First-principles data

With GFN1-xTB (tight binding), we obtain for hexagonal close-packed rhodium (at 6 GPa) (remark: without LO-TO splitting) a highest phonon wavenumber at q = 0 (without LO–TO splitting) of 199 cm^-1.

With LAK, we obtain for Pb2HfRuO6 in P4/mmm (at 5 GPa) a DOS within ~0.2 eV of E_F of 0.208 states/eV per atom, a spin polarization ratio near the Fermi energy of -91.41 % and a highest spin moment of any atom of 1.404 μ_B.

With DFT (PBE), we obtain for TmCo3As3 in Pnma an E_f of -0.5 eV per atom.

Calculations on In2AlPSb2 in C2/m with DFT (PBE) yield a DOS within ~0.4 eV of E_F of 0.317 states/eV per atom.

With PET-MAD-S 1.6 (machine-learned potential), we obtain for SnGe in F-43m a cell volume per atom of 29 A^3/atom.

With MACE-MPA-0 (machine-learned potential), we obtain for α-tungsten disilicide (+1% biaxial strain in the (001) plane) a cell volume per atom of 14 A^3/atom. In experiments on unstrained WSi2 (I4/mmm), the volume is 13.48 Å³/atom (diffraction).

With DFT (PBE), we obtain for ScCuTe2 in P3m1 a calculated bandgap energy of 0.2 eV.

Calculations on AlB2N3 in C2/m with DFT (LDA) (remark: doubtful: it includes the strain energy of another functional's geometry) yield an E_f of -1.2 eV per atom.

Calculations on In2Ga2As3Bi in P3m1 with DFT (PBE) yield a cell volume per atom of 29 A^3/atom.

Calculations on Sn3S2Se in P-3m1 with DFT (PBEsol) yield a cell volume per atom of 24 A^3/atom.

With HSE03, we obtain for a sheet of BiGaTe3 a calculated minimum vertical band gap of 0.931 eV.

Calculations on Rb2CsScF6 in I4/m with SevenNet-l3i5 (machine-learned potential) yield a cell volume per atom of 22 A^3/atom.